Simulation summary

* (112)-oriented MnTi3B4 surface (space group Pmmm, no. 47): r2SCAN meta-GGA surface energy γ 3.0 J m⁻²
* InGa11Si36C36N12 (space group Cm): r2SCAN meta-GGA mean atomic volume 11 Å³ per atom
* Ni5Si2 (space group Cccm, no. 66), Se_{i}: r2SCAN meta-GGA (remark: with one Si atom pushed out of its site) excess volume of the cell with one added Se atom over the pristine cell 18.3 Å^3
* Al5Ru6Mo (space group Immm, no. 71): r2SCAN meta-GGA bulk modulus 236 GPa
* CaC2O2N2 (space group R3c, no. 161): r2SCAN+rVV10 ΔEf -1.4 eV/atom
* dolomite-type CaSnB2O6: a hybrid's calculation of manganese's light (HSE06 ΔSCF on r2SCAN+U's structure, scaled to measurement) emission energy Eem of Mn²⁺ 2.342 eV
* La6CoSn2 (space group Amm2): r2SCAN meta-GGA net magnetization 0.0 μ_B/atom
* CaFe2O4-type La2BaO4: HSE06 hybrid DFT electron Fermi-surface complexity factor calculated with the HSE06 hybrid functional 1, HSE06 electron effective mass along the lightest direction 0.58 m₀, HSE06 conduction-band effective mass in the heavy-mass direction 1.21 m₀, HSE06 minimum direct CB1–CB2 splitting near the CBM 0.35 eV, assured n-type complexity factor calculated with the HSE06 hybrid functional 1, assured electron DOS mass mde calculated with the HSE06 hybrid functional 0.83 m₀
* Cd5Se4S (space group P3m1, no. 156), Cu_{Cd}: the study of a defect (r2SCAN+rVV10, along one configuration coordinate) defect emission linewidth (FWHM) at T = 300 K 0.19 eV, total Huang-Rhys (HR) factor of the defect centre 5.5
* V2UO6 (space group P-31m, no. 162): r2SCANh net magnetization 0.4 μ_B/atom
* HgCs2Br4 (space group Pnma, no. 62): r2SCAN meta-GGA ΔEf -1.4 eV/atom
* (20-21)-oriented Zn15Ir surface (space group P-6m2, no. 187): r2SCAN meta-GGA surface energy γ 0.9 J m⁻²